Computed values

According to DFT-r2SCAN, monoclinic HfMo₂N₃ [C2/m, monoclinic] (-0.8% [010] uniaxial strain) has a cell parameter a of 12.50 Å, a lattice parameter b of 2.932 Å, a length of lattice vector c of 7.646 Å, a mass per unit volume of 10.80 g cm⁻³, an average nearest-neighbor distance of 2.187 Å and a shortest Hf–X distance (X in the first shell) of 2.186 Å. According to DFT-PBEsol, NbMoO5 [Amm2] (-1.5% biaxial strain in the (001) plane) has a cell parameter a of 3.739 Å, a lattice parameter b of 3.776 Å, a length of lattice vector c of 13.07 Å, a mass per unit volume of 4.840 g cm⁻³, an average nearest-neighbor distance of 1.876 Å and a shortest Nb–X distance (X in the first shell) of 1.801 Å. At the DFT-PBEsol level, rhombohedral Hf₄C₃N [R3̄m, rhombohedral] ((112̄0) plane strained biaxially by -2.4%) shows a cell parameter a of 3.195 Å, a length of lattice vector c of 30.92 Å, a mass per unit volume of 13.68 g cm⁻³, an average nearest-neighbor distance of 2.220 Å, a shortest C–X distance (X in the first shell) of 2.205 Å and a first-shell C bond distance (max.) of 2.313 Å. According to DFT-PBEsol, rhombohedral LiInTe₂ (lithium indium telluride) [R3m, rhombohedral] ((0001) plane strained biaxially by -1%) has a cell parameter a of 4.462 Å, a length of lattice vector c of 21.89 Å, a mass per unit volume of 4.975 g cm⁻³, an average nearest-neighbor distance of 2.692 Å, a shortest In–X distance (X in the first shell) of 2.674 Å and a first-shell In bond distance (max.) of 2.878 Å. When unstrained LiInTe2 (tetragonal, I-42d) is measured, the density is 4.87 g/cm³. According to DFT-PBEsol, rhombohedral TaW₃ [R3̄m, rhombohedral] has a cell parameter a of 5.557 Å, a length of lattice vector c of 22.28 Å, a mass per unit volume of 18.38 g cm⁻³ and an average nearest-neighbor distance of 2.770 Å. According to DFT-PBE, monoclinic Sc₄In₃N₇ [C2/m, monoclinic] (-1% [010] uniaxial strain) has a cell parameter a of 10.32 Å, a lattice parameter b of 4.552 Å, a length of lattice vector c of 7.294 Å, a mass per unit volume of 6.096 g cm⁻³, an average nearest-neighbor distance of 2.240 Å and a shortest N–X distance (X in the first shell) of 2.209 Å. At the DFT-PBE level, tetragonal Li₃SeS₂ [P4/mmm, tetragonal] shows a cell parameter a of 2.948 Å, a length of lattice vector c of 10.99 Å, a mass per unit volume of 2.849 g cm⁻³, an average nearest-neighbor distance of 2.685 Å, a shortest Se–X distance (X in the first shell) of 2.948 Å and a first-shell Se bond distance (max.) of 3.004 Å. According to DFT-r2SCAN, cubic Ca₃ZnO₄ [Pm3̄m, cubic] has a cell parameter a of 4.695 Å, a mass per unit volume of 4.006 g cm⁻³ and an average nearest-neighbor distance of 2.347 Å. According to DFT-PBE, orthorhombic Sr₂WO₅ [Pnma, orthorhombic] ((001) plane strained biaxially by +2%) has a cell parameter a of 7.477 Å, a lattice parameter b of 5.712 Å, a length of lattice vector c of 10.86 Å, a mass per unit volume of 6.287 g cm⁻³, an average nearest-neighbor distance of 2.062 Å and a shortest O–X distance (X in the first shell) of 1.847 Å. According to DFT-PBEsol, hexagonal ordered Si₀.₅Ge₀.₅ [P6̄m2, hexagonal] (+2% [112̄0] uniaxial strain) has a cell parameter a of 3.907 Å, a length of lattice vector c of 6.427 Å, a mass per unit volume of 3.889 g cm⁻³, an average nearest-neighbor distance of 2.380 Å, a shortest Si–X distance (X in the first shell) of 2.365 Å and a first-shell Si bond distance (max.) of 2.412 Å. According to DFT-PBEsol, tetragonal GaAl₆Sb₇ [I4̄m2, tetragonal] has a cell parameter a of 4.362 Å, a length of lattice vector c of 43.03 Å, a mass per unit volume of 4.397 g cm⁻³ and an average nearest-neighbor distance of 2.667 Å. According to DFT-PBE, tetragonal Sr₂HfRuO₆ [P4/mmm, tetragonal] has a cell parameter a of 4.042 Å, a length of lattice vector c of 8.134 Å, a mass per unit volume of 6.883 g cm⁻³, an average nearest-neighbor distance of 2.174 Å, a shortest Sr–X distance (X in the first shell) of 2.821 Å and a first-shell Sr bond distance (max.) of 2.913 Å. At the DFT-PBEsol level, InGaS3 [R32] (+1.6% biaxial strain in the (0001) plane) shows a cell parameter a of 6.466 Å, a length of lattice vector c of 16.82 Å, a mass per unit volume of 4.593 g cm⁻³, an average nearest-neighbor distance of 2.494 Å, a shortest Ga–X distance (X in the first shell) of 2.443 Å and a first-shell Ga bond distance (max.) of 2.541 Å. At the DFT-PBE level, an ultrathin sheet of Ta₂Nb₂Se₃STe₄ shows a cell parameter a of 7.048 Å, a lattice parameter b of 12.33 Å, an average nearest-neighbor distance of 2.615 Å and a vertical distance between the top and bottom atoms of 3.959 Å. At the PBE+D3(BJ) level, monoclinic SbGaSe₂Te [Cm, monoclinic] ((100) plane strained biaxially by -1.5%) shows a cell parameter a of 19.21 Å, a lattice parameter b of 3.874 Å, a length of lattice vector c of 6.810 Å, a mass per unit volume of 6.289 g cm⁻³, an average nearest-neighbor distance of 2.735 Å and a shortest Se–X distance (X in the first shell) of 2.570 Å. According to rVV10, trigonal GaAlNSb [P3m1, trigonal] has a cell parameter a of 3.208 Å, a length of lattice vector c of 8.900 Å, a mass per unit volume of 4.867 g cm⁻³ and an average nearest-neighbor distance of 2.135 Å. At the PBE+D3(BJ) level, monoclinic Sb₄As₃I₃ [Cm, monoclinic] (+3% [001] uniaxial strain) shows a cell parameter a of 20.78 Å, a lattice parameter b of 4.051 Å, a length of lattice vector c of 7.264 Å, a mass per unit volume of 5.969 g cm⁻³, an average nearest-neighbor distance of 2.862 Å and a shortest I–X distance (X in the first shell) of 3.052 Å. At the DFT-PBE level, mullite-type Bi₂Al₄O₉ shows a cell parameter a of 7.799 Å, a lattice parameter b of 8.242 Å, a length of lattice vector c of 5.766 Å, a mass per unit volume of 6.002 g cm⁻³, an average nearest-neighbor distance of 1.871 Å and a shortest Bi–X distance (X in the first shell) of 2.176 Å. When it is measured, a = 7.713, b = 8.114, c = 5.691 Å (diffraction, on the paper's own axes) and the density is 6220 kg/m³, or 6.22 g/cm³. At the DFT-PBE level, orthorhombic Pb₄Sn₂S₄TeSe [Amm2, orthorhombic] shows a cell parameter a of 6.038 Å, a lattice parameter b of 6.043 Å, a length of lattice vector c of 19.48 Å, a mass per unit volume of 6.548 g cm⁻³, an average nearest-neighbor distance of 2.830 Å and a shortest Se–X distance (X in the first shell) of 3.025 Å. According to DFT-PBEsol, tetragonal Mn₆In₂CN [P4/mmm, tetragonal] ((001) plane strained biaxially by -0.5%) has a cell parameter a of 3.820 Å, a length of lattice vector c of 7.704 Å, a mass per unit volume of 8.644 g cm⁻³, an average nearest-neighbor distance of 2.066 Å, a shortest C–X distance (X in the first shell) of 1.910 Å and a first-shell C bond distance (max.) of 1.951 Å. According to DFT-PBEsol, cubic InN (indium nitride) [F4̄3m, cubic] has a cell parameter a of 4.987 Å, a mass per unit volume of 6.901 g cm⁻³ and an average nearest-neighbor distance of 2.159 Å. Measurements on it find a = 4.98 Å (3C, 298 K) and a density of 6.97 g/cm³ (cubic, X-ray). At the DFT-PBE level, L12 Pt₃In [Pm3̄m, cubic] shows a cell parameter a of 4.049 Å, a mass per unit volume of 17.52 g cm⁻³ and an average nearest-neighbor distance of 2.863 Å. As measured, it has a = 3.988 Å (diffraction) and a density of 18.33 g/cm³ (yixunite, given as specific gravity). According to DFT-PBEsol, orthorhombic NbSe₂F [Amm2, orthorhombic] has a cell parameter a of 4.114 Å, a lattice parameter b of 9.912 Å, a length of lattice vector c of 10.45 Å, a mass per unit volume of 4.206 g cm⁻³, an average nearest-neighbor distance of 2.231 Å and a shortest Se–X distance (X in the first shell) of 2.355 Å. According to DFT-PBEsol, orthorhombic PtNiSi₂ [Pmn2₁, orthorhombic] has a cell parameter a of 3.497 Å, a lattice parameter b of 5.341 Å, a length of lattice vector c of 5.759 Å, a mass per unit volume of 9.570 g cm⁻³, an average nearest-neighbor distance of 2.345 Å and a shortest Si–X distance (X in the first shell) of 2.342 Å. At the DFT-PBE level, rhombohedral Mn₄Fe₈Ge₃Si [R3̄m, rhombohedral] shows a cell parameter a of 4.005 Å and a length of lattice vector c of 39.29 Å. According to DFT-PBE, PbZnSSe [Pmm2] has a cell parameter a of 4.139 Å, a lattice parameter b of 5.559 Å, a length of lattice vector c of 4.626 Å, a mass per unit volume of 5.984 g cm⁻³ and an average nearest-neighbor distance of 2.595 Å. According to PBE+D3(BJ), monoclinic ordered SnSe₀.₇₅S₁.₂₅ [Cm, monoclinic] ((001) plane strained biaxially by +1.5%) has a cell parameter a of 13.11 Å, a lattice parameter b of 7.578 Å, a length of lattice vector c of 5.806 Å, a mass per unit volume of 5.020 g cm⁻³, an average nearest-neighbor distance of 2.638 Å and a shortest Sn–X distance (X in the first shell) of 2.609 Å. At the DFT-PBEsol level, GaAlP2 [R3m] (at 3 GPa) shows a cell parameter a of 3.816 Å, a length of lattice vector c of 18.69 Å, a mass per unit volume of 3.354 g cm⁻³, an average nearest-neighbor distance of 2.335 Å, a shortest Al–X distance (X in the first shell) of 2.337 Å and a first-shell Al bond distance (max.) of 2.341 Å. According to PBE+U, orthorhombic InCu₂VF₇ [Imma, orthorhombic] has a cell parameter a of 7.990 Å, a lattice parameter b of 10.95 Å and a length of lattice vector c of 7.196 Å. At the DFT-PBEsol level, orthorhombic Y₃ReB₇ [Cmcm, orthorhombic] shows a cell parameter a of 3.501 Å, a lattice parameter b of 15.69 Å, a length of lattice vector c of 9.302 Å, a mass per unit volume of 6.872 g cm⁻³, an average nearest-neighbor distance of 2.074 Å and a shortest B–X distance (X in the first shell) of 1.756 Å. In experiments on Y3ReB7 (Cmcm), a = 3.525, b = 15.8, c = 9.366 Å (diffraction, on the paper's own axes). At the DFT-r2SCAN level, trigonal LaCrTeO₆ [P3̄1c, trigonal] shows a cell parameter a of 5.169 Å, a length of lattice vector c of 10.41 Å, a mass per unit volume of 5.716 g cm⁻³, an average nearest-neighbor distance of 1.993 Å, a shortest La–X distance (X in the first shell) of 2.448 Å and a first-shell La bond distance (max.) of 2.448 Å. At the DFT-r2SCAN level, Pb2ZrTiO6 [I4mm] (-2.4% biaxial strain in the (001) plane) shows a cell parameter a of 5.556 Å, a mass per unit volume of 7.869 g cm⁻³ and an average nearest-neighbor distance of 2.027 Å.